Rh36IrSn23 (R3) by PBEsol (remark: the magnetic order is undecided) -> maximum local moment m_max 0.30 μ_B, volume magnetization μ0M 0.01 T, absolute value of the spin polarization at EF 19 %, energy advantage of parallel spin alignment over the best alternative arrangement 0.0 meV per magnetic atom
Gd4SiTe3 (I4/mmm) by r²SCAN -> maximum local moment m_max 7.09 μ_B, volume magnetization μ0M 0.00 T, absolute value of the spin polarization at EF 0.00 %, energy advantage of parallel spin alignment over the best alternative arrangement -21 meV per magnetic atom
Ni4Cu5 (P-3m1) by r²SCAN+rVV10 (remark: the magnetic order is undecided) -> maximum local moment m_max 0.82 μ_B, volume magnetization μ0M 0.00 T, absolute value of the spin polarization at EF 0.00 %, energy advantage of parallel spin alignment over the best alternative arrangement -1 meV per magnetic atom
TiMn2Al5 (I4/mmm) by r²SCAN -> maximum local moment m_max 2.91 μ_B, volume magnetization μ0M 0.56 T, absolute value of the spin polarization at EF 48 %, energy advantage of parallel spin alignment over the best alternative arrangement 17 meV per magnetic atom
Ti2FeRu4RhB2 (P4/mbm) by r²SCAN -> maximum local moment m_max 3.10 μ_B, volume magnetization μ0M 0.00 T, absolute value of the spin polarization at EF 0.00 %, energy advantage of parallel spin alignment over the best alternative arrangement -46 meV per magnetic atom [observed: saturation moment per atom = 0.06 μB (5 K, at 7 T)]
Pb7Ni8SnI8O48 (C2) by HSE06 (remark: the magnetic order is undecided) -> maximum local moment m_max 1.71 μ_B, volume magnetization μ0M 0.00 T, energy advantage of parallel spin alignment over the best alternative arrangement -1 meV per magnetic atom
ZrNi4As2 (P4_2/mnm) by r²SCAN+rVV10 (remark: the magnetic order is undecided) -> maximum local moment m_max 0.12 μ_B, volume magnetization μ0M 0.07 T, absolute value of the spin polarization at EF 9 %, energy advantage of parallel spin alignment over the best alternative arrangement 1 meV per magnetic atom
CuMg7Hg8O16 (C2/m) by r²SCANh (remark: the magnetic order is undecided) -> maximum local moment m_max 0.74 μ_B, volume magnetization μ0M 0.03 T, energy advantage of parallel spin alignment over the best alternative arrangement 0.0 meV per magnetic atom
defect chalcopyrite MnGa2S4 by r²SCAN -> maximum local moment m_max 4.20 μ_B, volume magnetization μ0M 0.00 T, energy advantage of parallel spin alignment over the best alternative arrangement -7 meV per magnetic atom
Fe2Nb5VSe20 (Pm) by r²SCAN+rVV10 (remark: the magnetic order is undecided) -> maximum local moment m_max 3.33 μ_B, volume magnetization μ0M 0.00 T, absolute value of the spin polarization at EF 0.00 %, energy advantage of parallel spin alignment over the best alternative arrangement -104 meV per magnetic atom
Y2MnOs3 (P6_3/mmc) by r²SCAN -> maximum local moment m_max 3.40 μ_B, volume magnetization μ0M 0.00 T, absolute value of the spin polarization at EF 0.00 %, energy advantage of parallel spin alignment over the best alternative arrangement -60 meV per magnetic atom
V2P3O10 (P2_1/m) by r²SCAN+U -> maximum local moment m_max 1.86 μ_B, volume magnetization μ0M 0.00 T, energy advantage of parallel spin alignment over the best alternative arrangement -4 meV per magnetic atom
Y11Al20VO48 (F222) by r²SCAN (remark: the magnetic order is undecided) -> maximum local moment m_max 1.68 μ_B, volume magnetization μ0M 0.03 T, energy advantage of parallel spin alignment over the best alternative arrangement 0.0 meV per magnetic atom
Cs4K2CuSi2O8 (P42/mnm) by r²SCAN (remark: the magnetic order is undecided) -> maximum local moment m_max 0.61 μ_B, volume magnetization μ0M 0.03 T, energy advantage of parallel spin alignment over the best alternative arrangement 0.0 meV per magnetic atom
Ni2V2O7 (P21/c) by r²SCAN+U (remark: the magnetic order is undecided) -> maximum local moment m_max 1.69 μ_B, volume magnetization μ0M 0.00 T, energy advantage of parallel spin alignment over the best alternative arrangement -3 meV per magnetic atom
ErMn6Sn6 (P6/mmm) by r²SCAN (remark: 4f moments left out) -> maximum local moment m_max 3.63 μ_B, volume magnetization μ0M 0.00 T, absolute value of the spin polarization at EF 0.00 %, energy advantage of parallel spin alignment over the best alternative arrangement -4 meV per magnetic atom [observed: ordered moment = 7.998 μB (hexagonal, ferrimagnetic, for Er, 5 K, neutron diffraction magnetic refinement), saturation moment per atom = 0.3 μB (4.2 K, high-field free-powder magnetisation)]
HfVGa (Imma) by r²SCAN+rVV10 -> maximum local moment m_max 1.56 μ_B, volume magnetization μ0M 0.06 T, absolute value of the spin polarization at EF 7 %, energy advantage of parallel spin alignment over the best alternative arrangement -71 meV per magnetic atom
Mn2V3O8 (C2/m) by r²SCAN+U -> maximum local moment m_max 4.15 μ_B, volume magnetization μ0M 0.00 T, energy advantage of parallel spin alignment over the best alternative arrangement -3 meV per magnetic atom
KGd(CO3)2 (P3m1) by r²SCAN -> maximum local moment m_max 6.88 μ_B, volume magnetization μ0M 0.00 T, energy advantage of parallel spin alignment over the best alternative arrangement -1 meV per magnetic atom
FeSiAsO6 (P-31c) by HSE06 -> maximum local moment m_max 4.14 μ_B, volume magnetization μ0M 0.00 T, energy advantage of parallel spin alignment over the best alternative arrangement -18 meV per magnetic atom
Sr4RuO6 (R-3c) by r²SCAN -> maximum local moment m_max 1.17 μ_B, volume magnetization μ0M 0.00 T, energy advantage of parallel spin alignment over the best alternative arrangement -7 meV per magnetic atom
Sr3Ca4PbCo4(PO4)8 (P1) by r²SCAN+U -> maximum local moment m_max 2.58 μ_B, volume magnetization μ0M 0.00 T, energy advantage of parallel spin alignment over the best alternative arrangement -2 meV per magnetic atom
Y5Sb3 (P63/mcm) by r²SCAN+rVV10 (remark: the magnetic order is undecided) -> maximum local moment m_max 0.26 μ_B, volume magnetization μ0M 0.07 T, absolute value of the spin polarization at EF 14 %, energy advantage of parallel spin alignment over the best alternative arrangement 1 meV per magnetic atom
CeAg2Si2 (I4/mmm) by r²SCAN (remark: the magnetic order is undecided) -> maximum local moment m_max 0.92 μ_B, volume magnetization μ0M 0.00 T, absolute value of the spin polarization at EF 0.00 % [observed: ordered moment = 0.93 μB (for Ce)]
Fe8N (Fm-3m) by r²SCAN -> maximum local moment m_max 3.03 μ_B, volume magnetization μ0M 2.44 T, absolute value of the spin polarization at EF 73 % [observed: Fe8N (I4/mmm): saturation magnetisation = 2.41 T (298 K); Fe8N (α'', I4/mmm): ordered moment = 2.8 μB (powder, for Fe, 298 K, average over Fe sites, approximate, neutron diffraction)]
Bi16CrSn15O56 (P-1) by r²SCAN (remark: the magnetic order is undecided) -> maximum local moment m_max 1.73 μ_B, volume magnetization μ0M 0.02 T
LiGdCu2Sb2 (P3m1) by r²SCAN (remark: the magnetic order is undecided) -> maximum local moment m_max 7.05 μ_B, volume magnetization μ0M 0.00 T, energy advantage of parallel spin alignment over the best alternative arrangement -1 meV per magnetic atom
Ag8Cd16AuAl7O32 (C2) by r²SCAN -> maximum local moment m_max 0.29 μ_B, volume magnetization μ0M 0.00 T
CoSn (P63/mmc) by r²SCAN (remark: the magnetic order is undecided) -> maximum local moment m_max 1.35 μ_B, volume magnetization μ0M 0.00 T, absolute value of the spin polarization at EF 0.00 %, energy advantage of parallel spin alignment over the best alternative arrangement -3 meV per magnetic atom
Fe3Pt4Ga (Pmmm) by r²SCAN -> maximum local moment m_max 3.32 μ_B, volume magnetization μ0M 1.11 T, absolute value of the spin polarization at EF 52 %, energy advantage of parallel spin alignment over the best alternative arrangement 19 meV per magnetic atom
Nd4SmN4 (C2/m) by r²SCAN (remark: 4f moments left out) -> maximum local moment m_max 0.02 μ_B, volume magnetization μ0M 0.03 T, absolute value of the spin polarization at EF 10 %
Ti5Cu3 (P4/mmm) by r²SCAN+rVV10 (remark: the magnetic order is undecided) -> maximum local moment m_max 0.80 μ_B, volume magnetization μ0M 0.00 T, absolute value of the spin polarization at EF 0.00 %, energy advantage of parallel spin alignment over the best alternative arrangement -1 meV per magnetic atom